Calculated properties

1. ZrTi₃O₈ (Cm), (100) in-plane biaxial strain of +2.4%: DFT (LDA) volume 12.5 Å³/atom
2. Sn2SSe (Amm2): DFT (LDA) computed smallest direct gap 0.675 eV
3. SiO₂ (Pna2₁): DFT-PBEsol (remark: doubtful) hole mass (harmonic mean over directions) 2.500 m_e
4. Nb₇Ni₆ (R3̄m): DFT-PBE lattice constant a 4.927 Å, lattice constant c 26.93 Å, density 8.820 g/cm³, mean distance to the nearest neighbour 2.568 Å, shortest distance from Nb to its first shell of neighbours 2.560 Å, longest distance from Nb to its first shell of neighbours 3.158 Å
5. HfTe₂ (P3̄m1): rSCAN density of states within about 0.2 eV of the Fermi level 0.232 states/eV per atom, mean Fermi velocity 4.765 10⁵ m/s
6. WC (Cmcm), [100] axis strained uniaxially by -3.6%: SevenNet-l3i5 (machine-learned potential) volume 10.9 Å³/atom; vs measured: unstrained WC (P-6m2): volume = 10.38 Å³/atom (300 K, diffraction)
7. CrMoO₆, free-standing 2D crystal, in-plane strain: -1%, biaxial: DFT-PBEsol hole mass (harmonic mean over directions) 1.088 m_e, energy relative to the unstrained cell 1.513 meV/atom, mean in-plane stress, positive in tension -0.917 N/m
8. Bi₂RuFeO₆ (C2/m): MACE-MPA-0 (machine-learned potential) lowest optical phonon at the zone centre (negative if imaginary) -189.3 cm⁻¹
9. Ti₂SiGe (Pmmm), (001) in-plane biaxial strain of +1.5%: PET-MAD-S 1.6 (machine-learned potential) volume 15.3 Å³/atom
10. W₂S₃Te (P3m1): PBE+D3(BJ) computed smallest direct gap 1.093 eV
11. Sn3Si2GeO12 (P2), at 10 GPa: DFT-PBE lowest optical phonon at the zone centre (negative if imaginary) 23.62 cm⁻¹
12. CaIrO3-type Ga₂O₃ (Cmcm): PBE0@PBE computed smallest direct gap 3.791 eV; vs measured: Ga2O3 (β, C2/m): smallest direct gap = 4.9 eV (ARPES)